Simulation summary

tetragonal Sc2SnH2 (I4/mmm); DFT-r2SCAN; volume 13.9 Å³/atom
Sr2Co2O5 (Cc); DFT-r2SCAN; largest atomic moment 2.84 μB; magnetisation 0.77 T [experiment: SrCoO2.5 (Ima2): ordered moment = 3.12 μB (for Co, give or take 0.13, the larger of two, on the octahedral site, at 10 K, by neutron diffraction, on a powder)]
chalcopyrite ZnGeP2; DFT-PBE; formation energy -0.23 eV/atom [experiment: formation enthalpy = -96.7 kJ/mol]
Ti3NbAl2 (P-3m1); DFT-r2SCAN; volume 16.6 Å³/atom
beta-HgI2; rev-vdW-DF2; magnetic moment 0.00 μB/atom
orthorhombic Na2MnO4 (Cmcm); r2SCAN+U; calculated band gap 0.20 eV
tetragonal CeMn2Ge2N (P4/mmm); DFT-r2SCAN; largest atomic moment 3.06 μB; magnetisation 0.94 T; size of the spin polarisation at Fermi level 2 %; lead of parallel spins over the best other order 12 meV per magnetic atom
orthorhombic Ta2VPN (Cmcm); DFT-r2SCAN; volume 12.9 Å³/atom
orthorhombic Ti2Ni5Pt (Cmcm); DFT-PBE; density 9.74 g/cm³; energy above competing phases -17 meV/atom; cohesive energy 5.55 eV/atom; states at Fermi level 0.17 per eV per atom
AsPS2Br4 (P1); r2SCAN+D4; calculated band gap 1.97 eV
hexagonal MgCuZn (P63/mmc); DFT-r2SCAN; magnetic moment 0.00 μB/atom
monoclinic HfPtSi (P21/m); DFT-r2SCAN; density 13.86 g/cm³; energy above competing phases 9 meV/atom; cohesive energy 6.72 eV/atom; states at Fermi level 0.24 per eV per atom